According to DFT (PBEsol), lithium iron telluride (Li2FeTe2) (space group P-4m2) (spins ferromagnetic) has a near-Fermi-level density of states (DOS, window half-width ≈ 0.4 eV) of 0.710 states/eV per atom, a spin polarisation near the Fermi level of -86.89 % and a largest local magnetic moment (spin contribution) of 3.312 μB.
At the DFT (PBE) level, Cu3Au-type MnNi3 (-0.5% biaxial strain in the (111) plane) shows a magnetic moment of 1.1 μB per atom. As measured, unstrained Ni0.75Mn0.25 (Pm-3m) has a saturation moment per atom of 1.02 μB (atomically ordered).
At the PET-OMAD-S (machine-learned potential) level, fcc palladium shows a shear modulus (VRH average) of 32.35 GPa, a Young's modulus E in the Hill approximation of 92.22 GPa, a single-crystal elastic constant C11 of 219.9 GPa, a single-crystal elastic constant C12 of 198.9 GPa and a single-crystal elastic constant C44 of 65.62 GPa. Experimentally, it has a shear modulus of 43 GPa (polycrystal), a Young's modulus of 112 GPa, a C11 of 227.1 GPa (single crystal, 300 K), a C12 of 175.2 GPa (280 K) and a C44 of 72 GPa (cubic, single crystal, 298 K, adiabatic).
According to DFT (PBE), PbZrO2Se (space group P4/mmm) (at 10 GPa) (remark: doubtful: the cell may not be fully relaxed) has an electron effective mass m* of 0.12 m_e.
According to DFT (PBE), Ca2F3Cl (space group R3m) (at 2 GPa) has an electron effective mass m* of 0.58 m_e.
At the DFT (PBEsol) level, β′-MgAg shows a single-crystal elastic constant C44 of 56.04 GPa, a polarization-averaged intraband plasma energy of 8.512 eV, a product of resistivity and electron mean free path, averaged over directions of 9.119 10⁻¹⁶ Ω m², a ν_VRH of 0.310, a vL (polycrystal) of 4.315 km s⁻¹ and a transverse acoustic velocity vT in polycrystalline form of 2.265 km s⁻¹. In the lab, it shows a C44 of 47.55 GPa (beta', single crystal, 300 K).
At the DFT (PBEsol) level, Lu4ScGaAl2O12 (space group R3) (-1.2% uniaxial strain along [1-100]) shows a ⟨ε⊥⟩ of 0.420 %.
At the DFT (PBE) level, Mg2ZnO3 (space group C2/m) shows a mass density of 4.581 g/cc, a mean nearest-neighbor separation of 2.123 Å, a cell parameter a of 5.245 Å, a cell length b of 9.078 Å, a c-axis length of 5.235 Å and a lattice angle β of the conventional cell of 109.6 °.
According to DFT (PBEsol), silicon-I (remark: doubtful: it includes the strain energy of another functional's geometry) has a relative energy vs. the C2/m polymorph of -70.86 meV atom⁻¹.
According to DFT-LDA, 24R-silicon carbide (+1.5% uniaxial strain along [0001]) has a calculated lowest direct bandgap of 2.773 eV. Experiment gives unstrained SiC (cubic, F-43m) a smallest direct gap of 6.0 eV (300 K).
According to DFT (PBEsol), Ba2PbSnO6 (space group P4/mmm) (-2.25% biaxial strain in the (001) plane) has a mean atomic volume of 14 Å^3/atom.
At the PET-OMat-S (machine-learned potential) level, Ti3Pd3GeSi2 (space group P-62m) shows a compression modulus of 155 GPa.